{"formula": "Cu2CoSnSe4", "sg": "I-42m", "case": "Zn substituting for Cu, 1 in 8", "xc": "MACE-MPA-0 (machine-learned potential)", "substitutional energy [eV]": -0.67}
{"formula": "tetragonal Si7C5Ge2", "sg": "I-4m2", "xc": "GGA-PBEsol", "E_f [eV atom⁻¹]": 0.09}
{"formula": "Ta3VW2", "sg": "P4/mmm", "case": "(110) surface, 4.5 Å film", "xc": "r²SCAN", "calculated energy band gap [eV]": 0.00}
{"formula": "rhombohedral InAlSe2", "sg": "R3m", "case": "neutral oxygen interstitial defect (O_i), 28-atom cell, from the pure elements", "xc": "SCAN+rVV10", "remark": "doubtful: it includes the strain energy of another functional's geometry", "energy of formation [eV]": -2.96}
{"formula": "Hf4ZrS8Te2", "case": "neutral sulfur-site vacancy (V_S) (site 2 of 4) in a sheet, 30-atom cell", "xc": "HSE06", "geometric thickness (center to center of the outermost atoms) [Å]": 4.216, "average outward movement of the atoms coordinating the defect site [Å]": 0.418, "largest host-atom relaxation distance [Å]": 0.430}
{"formula": "Ti3Nb3GeSi2", "sg": "P-62m", "case": "(10-10) surface, 17.7 Å film", "xc": "SG4", "mean density of states in a window of roughly ±0.2 eV centred on E_F [states/eV per atom]": 0.730}
{"formula": "tetragonal Rb4KF5 (100)", "sg": "I4/mmm", "case": "7.9 Å film", "xc": "HISS+SOC", "remark": "doubtful: it includes the strain energy of another functional's geometry", "E_surf [J m-2]": 0.34}
{"formula": "cubic IrCuAl2", "sg": "Fm-3m", "case": "neutral copper on the aluminum site (Cu_Al), 32-atom cell, from the pure elements", "xc": "HSE06", "remark": "doubtful: it includes the strain energy of another functional's geometry", "energy of formation [eV]": 0.99}
{"formula": "tetragonal Mg2SnSiAs4 (100)", "sg": "I-4", "case": "12.0 Å film", "xc": "HSE06", "E_surf [J m-2]": 0.81}
{"formula": "orthorhombic Sn2Ge3SiN8", "sg": "Imm2", "case": "neutral tin-site vacancy (V_Sn), 28-atom cell", "xc": "r²SCAN", "remark": "doubtful", "largest local spin magnetic moment μ_spin [μ_B]": 0.557}
{"formula": "triclinic TiNb4WC4", "sg": "P-1", "case": "neutral niobium-site vacancy (V_Nb) (site 1 of 2), 30-atom cell", "xc": "r²SCAN", "mean density of states in a window of roughly ±0.4 eV centred on E_F [states/eV per atom]": 0.393}
{"formula": "monoclinic Y6ScAlN8", "sg": "P2/m", "case": "neutral scandium interstitial (Sc_i), 32-atom cell, from the pure elements", "xc": "vdW-DF2", "remark": "doubtful: it includes the strain energy of another functional's geometry", "energy of formation [eV]": 2.44}
{"formula": "orthorhombic BaMg2O3 (100)", "sg": "Immm", "case": "3.5 Å film", "xc": "HSE06", "ionization energy [eV]": 5.05}
{"formula": "Ba2Mg4AgAuSi2", "sg": "Amm2", "xc": "r²SCAN", "cell volume per atom [Å^3/atom]": 24.8}
{"formula": "tetragonal Fe3Co", "sg": "I4/mmm", "case": "neutral iron-site vacancy (V_Fe) (site 2 of 3), 32-atom cell, Fe-rich", "xc": "r²SCAN", "energy of formation [eV]": 2.50}
{"formula": "rutile-type CrO2", "experimental value": "saturation moment per atom 0.667 μB (rutile)", "xc": "MS2", "magnetic moment per atom [μB/atom]": 0.67}
{"formula": "orthorhombic Pt2Co3Rh5Ni6", "sg": "Fmm2", "xc": "GGA-PBEsol", "mean density of states in a window of roughly ±0.4 eV centred on E_F [states/eV per atom]": 1.482, "spin polarisation near the Fermi level [%]": -20.25, "largest local spin magnetic moment μ_spin [μ_B]": 1.906, "enthalpy of mixing ΔH_mix from the Pmm2 end members PtCo4Ni3 and PtRh4Ni3 [meV per atom]": 15.72}
{"formula": "orthorhombic Ni3Au5", "sg": "Cmmm", "case": "palladium at the gold position (Pd_Au) (site 1 of 3), 1 in 20", "xc": "r²SCAN", "substitutional energy [eV]": -0.33}
{"formula": "monoclinic Nb6O", "sg": "C2/m", "case": "nitrogen at the oxygen position (N_O), 1 in 4", "xc": "r²SCAN", "mean density of states in a window of roughly ±0.4 eV centred on E_F [states/eV per atom]": 0.678}
{"formula": "C14 Laves phase CaCd2", "case": "sodium at the calcium position (Na_Ca), 1 in 12", "xc": "r2SCAN+SOC", "mean density of states in a window of roughly ±0.4 eV centred on E_F [states/eV per atom]": 0.427}
{"formula": "Pr2O2Te", "sg": "I4/mmm", "experimental value": "volume 21.16 Å³/atom (diffraction)", "xc": "PET-OMat-S (machine-learned potential)", "cell volume per atom [Å^3/atom]": 22.0}
{"formula": "monoclinic MoWS3", "sg": "Pm", "xc": "SOGGA11", "mean density of states in a window of roughly ±0.4 eV centred on E_F [states/eV per atom]": 0.384, "enthalpy of mixing ΔH_mix from the P21/m end members Mo2S3 and W2S3 [meV per atom]": -6.308}
{"formula": "Hf3PtS8", "case": "neutral sulfur-site vacancy (V_S) (site 2 of 4) in a sheet, 36-atom cell", "xc": "r²SCAN", "ionization energy [eV]": 6.02}
{"formula": "trigonal Au3Ag7In2", "sg": "P3m1", "case": "neutral gold on the silver site (Au_Ag) (site 3 of 7), 48-atom cell", "xc": "SG4", "mean density of states in a window of roughly ±0.4 eV centred on E_F [states/eV per atom]": 0.327}
{"formula": "tetragonal Zn2TiO4", "sg": "P4_322", "case": "iron at the zinc position (Fe_Zn) (4-fold site), 1 in 8", "experimental value": "undoped Zn2TiO4 (cubic inverse spinel, Fd-3m): optical gap 3.44 eV (direct Tauc plot, phase assigned within multiphase powder, diffuse reflectance Tauc plot)", "xc": "PBEsol+U", "calculated largest spacing between adjacent energy levels near the Fermi level [eV]": 1.858, "calculated energy gap between occupied and unoccupied states [eV]": 1.858}
{"formula": "orthorhombic SrAg4Ge2 (100)", "sg": "Cmmm", "case": "4.4 Å film", "xc": "r²SCAN", "avg. NN distance r_NN [Å]": 2.678, "vertical distance between the film's topmost and bottommost nuclei [Å]": 2.298, "separation of the closest pair of atoms [Å]": 2.558}
{"formula": "monoclinic Ta4IrC2", "sg": "P2_1/m", "case": "neutral tantalum-site vacancy (V_Ta) (3-fold site), 28-atom cell, from the pure elements", "xc": "r²SCAN", "energy of formation [eV]": 3.68}
{"formula": "tetragonal RbCl2F (110)", "sg": "P4/mmm", "case": "8.4 Å film", "xc": "HSE06", "avg. NN distance r_NN [Å]": 2.335, "vertical distance between the film's topmost and bottommost nuclei [Å]": 5.896, "separation of the closest pair of atoms [Å]": 2.028}
{"formula": "IrPt3", "sg": "Pm-3m", "xc": "r²SCAN", "mean density of states in a window of roughly ±0.2 eV centred on E_F [states/eV per atom]": 1.401, "⟨v_F⟩ [10⁵ m/s]": 3.959}
{"formula": "ZnCd3O8", "sg": "R-3", "xc": "GGA-PBEsol", "calculated energy band gap [eV]": 1.48}
{"formula": "tetragonal In2SnS", "sg": "I-42d", "case": "antimony at the tin position (Sb_Sn), 1 in 8", "xc": "WC", "remark": "doubtful: it includes the strain energy of another functional's geometry", "substitutional energy [eV]": 0.09}
{"formula": "orthorhombic IrCo5Al6 (010)", "sg": "Cmmm", "case": "6.1 Å film", "xc": "vdW-DF-cx", "mean density of states in a window of roughly ±0.2 eV centred on E_F [states/eV per atom]": 0.855}